PET-OMat-S (machine-learned potential) gives CoPd (space group Imma) a V/N of 13.3 A^3/atom.

DFT (PBE) gives GaVO₄ (space group Cmmm) a V/N of 10.2 A^3/atom.

r²SCAN+rVV10 gives ClF₃ (space group Cmc2₁) (remark: doubtful: it relaxed to a cell whose proportions differ from the given one's by over 8%) a V/N of 13.7 A^3/atom. In the lab, ClF3 (P21/c) shows a volume of 16.09 Å³/atom (diffraction).

Stillinger-Weber (force field) predicts that Cd₆S₃SeTe₂ (space group P3m1) (+1.5% biaxial strain in the (0001) plane) has a V/N of 28.7 A^3/atom.

r2SCAN meta-GGA gives NaMgGaO₃ (space group C2/c) a V/N of 11.6 A^3/atom.

DFT-LDA predicts that Ni₄N (space group P4̄3m) (-1% biaxial strain in the (001) plane) has a V/N of 9.9 A^3/atom.

r2SCAN meta-GGA gives NbTaC₂ (space group P4/mmm) a V/N of 11.3 A^3/atom.

SevenNet-0 (machine-learned potential) predicts that Ge₂CSe₆ (space group C222) has a V/N of 33.8 A^3/atom.

DFT (PBEsol) predicts that Pt₇NiGe₃Si₅ (space group Pm) (+2.4% biaxial strain in the (001) plane) has a V/N of 15.4 A^3/atom.

DFT (PBEsol) predicts that ScGa₂AlO₆ (space group R3) has a V/N of 9.8 A^3/atom.

PET-OMat-S (machine-learned potential) gives CuAu-ordered InGaP2 (space group P-4m2) (+3% biaxial strain in the (001) plane) a V/N of 24.3 A^3/atom.

DFT (PBEsol) predicts that LaYPt₄Si₄ (space group Cmmm) (+0.5% uniaxial strain along [100]) has a V/N of 17.8 A^3/atom.

DFT (PBEsol) gives NiZn (space group R3̄m) a V/N of 11.6 A^3/atom. In experiments on NiZn (Pm-3m), the volume is 12.30 Å³/atom (diffraction).

PBE+D3(BJ) predicts that CaBrCl (space group P2/m) (-2.4% biaxial strain in the (001) plane) has a V/N of 29.1 A^3/atom.

DFT (PBEsol) predicts that CaGa₂ (space group Imma) (remark: doubtful) has a V/N of 20.5 A^3/atom.

PET-OMAD-S (machine-learned potential) predicts that TiWO5 (space group Pmc21) (+2% biaxial strain in the (001) plane) has a V/N of 17.1 A^3/atom.